DFT results

tetragonal strontium titanium oxide(100) slab, film 8.3 angstroms in thickness; DFT-PBE; ionization potential 6.07 eV [experiment: SrTiO3 (cubic perovskite, Pm-3m): ionisation energy = 7.5 eV ((001) face, photoelectron spectroscopy)]
GeBi₂S₂Te₂ (R3m), two-dimensional structure, 2L; r²SCAN+rVV10 (remark: doubtful); ionization potential 5.20 eV
MgZn₃O₄(010) slab (Cm), film 8.1 angstroms in thickness; PBE+D3(BJ); ionization potential 5.93 eV
Cd₂HgTe₃(100) slab (I-4m2), film 4.7 angstroms in thickness; DFT-PBE; ionization potential 5.30 eV
SnSSe (P2₁/m), two-dimensional structure, 2L; PBE+D3(BJ); ionization potential 6.04 eV
AlBAsSb (R3m), (11-20) surface, 3.9 Å film; DFT-HSE06; ionization potential 5.71 eV
Mo2S3Se (P21/m), sheet, 3 layers; optB88-vdW (remark: doubtful); ionization potential 5.31 eV
PdPtTe2 (R3m), (11-20) surface, 4.0 Å film; DFT (LDA); ionization potential 5.45 eV
MgCd₂O₃(11-20) slab (P3m1), film 6.9 angstroms in thickness; HSE06@PBE; ionization potential 6.86 eV
B4 magnesium monoxide(10-10) slab, film 14.3 angstroms in thickness; DFT-HSE06; ionization potential 6.55 eV [experiment: MgO (Fm-3m): ionisation energy = 9.1 eV (UPS)]
PbCdBr₄ (P2/m), two-dimensional structure, 1L nanosheet; HSE06@PBE; ionization potential 7.34 eV
GeTe (germanium(II) telluride), two-dimensional structure; SCAN; ionization potential 4.38 eV